Computed values

compound	space group	system	functional	remark	result	lab value
SnPbSSe	R3m	-	DFT (LDA)	-	energy of formation -0.5 eV per atom	-
Hf2ZrSnO8	P-42m	-	DFT-PBE	-	energy of formation -3.0 eV per atom	-
AlB2-type NbB2	P6/mmm	-	rSCAN	-	density of states within about 0.2 eV of the Fermi level 0.328 states/eV per atom; mean Fermi velocity 8.422 10⁵ m/s	-
LiZnPS4	I-4	under biaxial strain of -1.5% in the (001) plane	DFT-PBEsol	without LO-TO splitting	top optical phonon 542 cm⁻¹	-
InB3N3P	Pmm2	-	PBE0@PBE	doubtful: the step to a band edge, which was taken from another method's bands, may not hold here	calculated band gap 2.2 eV	-
cubic GeTe	Fm-3m	-	MACE-MPA-0 (machine-learned potential)	-	shear modulus (Hill average) 32.26 GPa; Young's modulus (Hill average) 79.39 GPa; elastic constant C11 143.2 GPa; elastic constant C12 2.02 GPa; elastic constant C44 17.91 GPa; Poisson's ratio (Hill average) 0.231	GeTe (R3m): shear modulus 20 GPa (resonant ultrasound spectroscopy at room temperature); GeTe (rhombohedral, R3m): Young's modulus 58.5 GPa (ceramic, 300 K, derived from ultrasonic sound velocities), Poisson's ratio 0.25 (ceramic, 300 K, derived from ultrasonic sound velocities)
Ni6MnO8	R-3m	-	DFT-PBEsol	-	largest spin moment on one atom 2.739 μB	-
HfTa2NbC4	Cm	under biaxial strain of -2.25% in the (001) plane	PET-MAD-S 1.6 (machine-learned potential)	-	energy relative to the unstrained cell 19.58 meV/atom; mean in-plane stress, positive in tension -12.59 GPa	-
SnSiC2	P-4m2	-	DFT-PBE	doubtful: it includes the strain energy of another functional's geometry	energy of formation 0.4 eV per atom	-
Cu2In2S3Se	C2	under uniaxial strain of -0.5% in the [010] direction	DFT-r2SCAN	-	volume 22 Å³ per atom	-
SnGeSi2O8	Cmmm	-	SCAN	-	hole mass (harmonic mean over directions) 1.387 m_e	-
Ba3ZrTi2O9	P4mm	-	DFT-PBEsol	-	mean electron mass 0.64 electron masses	-